First-principles data

Task: estimate the DFT-HSE06 result for Rb2ZrCl2I4 in C2/m.
Answer: average volume per atom 40.4 Å3/atom

Task: estimate the r2SCAN+D3(BJ) result for β-CdP2.
Answer: average volume per atom 23.0 Å3/atom
Experiment gives it a volume of 23.04 Å³/atom (diffraction).

Q: What does DFT-r2SCAN give for AlBN2 in P-4m2 (at 7.5 GPa)?
A: The average volume per atom is 7.9 Å3/atom.

Q: What does PET-MAD-S 1.6 (machine-learned potential) give for MgTe in P42/mnm (under an applied pressure of 0.5 GPa)?
A: The average volume per atom is 34.8 Å3/atom.
Experimentally, MgTe (P63mc) at ambient pressure has a volume of 33.00 Å³/atom (diffraction).

Q: What does r2SCAN+D3(BJ)-ATM give for ZnGeO3 in Amm2 (uniaxial strain ε = +2.4% along [010])?
A: The average volume per atom is 14.2 Å3/atom.

Task: estimate the DFT-PBEsol result for TaNb2SiC4 in P3m1 (under an applied pressure of 4.5 GPa).
Answer: average volume per atom 12.7 Å3/atom

Q: What does r2SCAN+SOC give for In3SbTe2 in Immm (at 0.5 GPa)?
A: The average volume per atom is 29.1 Å3/atom.

Q: What does DFT-r2SCAN give for MgHgO2 in Pmmn?
A: The average volume per atom is 12.4 Å3/atom.

Task: estimate the PET-MAD-S 1.6 (machine-learned potential) result for Hf4SeS in P-6m2.
Answer: average volume per atom 20.1 Å3/atom

Q: What does DFT-HSE06 give for Mn4BC in I422?
A: The average volume per atom is 8.2 Å3/atom.

Task: estimate the DFT-PBEsol result for Nb5Mo3 in P4/mmm ((100)-plane biaxial strain: +2%).
Answer: average volume per atom 17.0 Å3/atom

Task: estimate the DFT-PBEsol result for tetragonal WO3 in P4/ncc.
Answer: average volume per atom 13.6 Å3/atom
As measured, WO3 (P4/ncc) has a volume of 13.74 Å³/atom (diffraction).

Task: estimate the DFT (LDA) result for Cu4TiS4 in I-42m.
Answer: average volume per atom 16.2 Å3/atom

Task: estimate the DFT-r2SCAN result for Pb2HgSnSe4 in P2/m.
Answer: average volume per atom 27.3 Å3/atom

Q: What does DFT-PBEsol give for In2Ga2AlSb5 in Imm2?
A: The average volume per atom is 31.0 Å3/atom.

Task: estimate the r2SCAN+D3(BJ) result for Sr2AgGa in Amm2.
Answer: average volume per atom 30.7 Å3/atom